DFT results

formula & space group & case & method & remark & calculated band gap [eV] & observed \\
\hline
monoclinic ordered Sn$_{0.5}$Ge$_{0.5}$ & No. 8 & +1% equibiaxial strain in (001) & DFT-PBE & - & 0.0 & - \\
La2Se3 & R-3m & - & DFT (LDA) & - & 1.8 & La2Se3 (I-43d): band gap 2.3 eV \\
hexagonal RbVBr$_{3}$ & No. 194 & - & DFT-r2SCAN & - & 1.8 & - \\
cubic lithium lead triiodide & No. 221 & - & GW (G0W0@PBE) & - & 2.1 & - \\
orthorhombic Sr$_{2}$ZrTiO$_{6}$ & No. 25 & - & HSEsol & - & 4.0 & - \\
cubic BaTiO3 & Pm-3m & +2% biaxial strain in the (001) plane, other dimensions held & GW (G0W0@PBE) & - & 2.8 & unstrained BaTiO3 (Pm-3m): band gap 3.41 eV (thermal gap from high-temperature equilibrium conductivity (above 600 C), conductivity minimum vs PO2) \\
trigonal InGaAlP$_{3}$ & No. 156 & +3% [0001]/[11-20] shear strain & GW (G0W0@PBE) & - & 1.6 & - \\
demicheleite-(Cl) (BiSCl) & Pnma & +0.5% biaxial strain in the (001) plane & PBE0@PBE & - & 3.1 & unstrained BiSCl (Pnma): band gap 1.9 eV (powder) \\
rhombohedral ordered Si$_{3.5}$Ge$_{1.5}$C$_{2}$ & No. 160 & -2.25% equibiaxial strain in (0001) & DFT-PBEsol & - & 0.0 & - \\
orthorhombic YScGaN$_{3}$ & No. 44 & at a pressure of 10 GPa & DFT (LDA) & - & 0.7 & - \\
orthorhombic GaScAl$_{2}$O$_{6}$ & No. 44 & - & DFT-HSE06 & - & 4.5 & - \\
W2MoS5Se & - & sheet & HSE06@PBE & - & 2.3 & - \\
SnGePCl & - & sheet, +2.25% biaxial strain in its plane & HSE03 & - & 1.5 & - \\
monoclinic Ta$_{3}$VO$_{8}$ & No. 10 & -2% equibiaxial strain in (001) & DFT-r2SCAN & - & 0.0 & - \\
hexagonal ordered W$_{0.5}$Mo$_{0.5}$S$_{2}$ & No. 187 & +3% equibiaxial strain in (0001) & DFT-HSE06 & - & 0.8 & unstrained W0.5Mo0.5S2 (alloy, P63/mmc): band gap 1.4 eV (photoluminescence at ambient conditions) \\
monoclinic nickel thiophosphate & No. 12 & +0.5% equibiaxial strain in (001) & DFT-HSE06 & - & 2.8 & NiPS3 (C2/m): optical gap 1.8 eV (roughly, the onset of absorption above weak d–d peaks, between 10 and 400 K, by spectroscopic ellipsometry, on a single crystal) \\
monoclinic ordered Hf$_{0.5}$Ti$_{0.5}$O$_{2}$ & No. 12 & +1% equibiaxial strain in (010) & DFT-PBE & - & 2.7 & Hf0.5Ti0.5O2 (orthorhombic, Pbcn): optical gap 3.42 eV (film, as deposited, indirect allowed transition, XPS Hf:Ti 0.48:0.52, optical absorption) \\
tetragonal K$_{2}$SbNbS$_{6}$ & No. 83 & at a pressure of 6 GPa & DFT-PBEsol & - & 0.0 & - \\
WMoSe4 & P-6m2 & +0.75% biaxial strain in the (0001) plane & B3PW91 & - & 1.7 & Mo0.5W0.5Se2 (monolayer, P63/mmc): optical gap 1.65 eV (monolayer, 12 K, photoluminescence) \\
rhombohedral LaYSc$_{2}$O$_{6}$ & No. 155 & - & DFT-PBEsol & - & 3.9 & - \\
rhombohedral Fe$_{4}$Co & No. 166 & - & DFT-PBEsol & doubtful & 0.0 & - \\
WMo3S3Te5 & Pm & -0.8% biaxial strain in the (001) plane & HSE06@PBE & - & 1.2 & - \\
orthorhombic germanium monotelluride & No. 63 & - & GW (G0W0@PBEsol) & - & 0.5 & GeTe (amorphous): optical gap 0.7 eV (298 K, Tauc extrapolation, optical absorption) \\
rhombohedral WSTe & No. 160 & +1.5% [0001]/[1-100] shear strain & DFT (LDA) & - & 0.3 & - \\
Pb4S3Se & R-3m & - & DFT-PBE & - & 0.5 & - \\
rhombohedral silver bismuthate & No. 148 & in the NaBiO$_{3}$ lattice & DFT-PBE & - & 0.0 & unstrained AgBiO3 (R-3): optical gap 0.8 eV (diffuse reflectance) \\
SnSSe & - & sheet & DFT-PBEsol & - & 0.9 & - \\
rhombohedral KNbO3 & R3m & - & GW (G0W0@PBE) & - & 3.8 & - \\
trigonal ordered Sc$_{0.5}$Al$_{0.5}$N & No. 156 & +3% equibiaxial strain in (0001) & GW (G0W0@LDA) & - & 3.6 & - \\
cubic germanium(IV) nitride & No. 220 & - & PBE+D3(BJ) & - & 1.7 & - \\
Al4TeSe2S & P3m1 & - & DFT-r2SCAN & - & 1.0 & - \\
rhombohedral lithium hexafluoroarsenate(V) & No. 148 & - & HSE06@PBE & - & 7.4 & - \\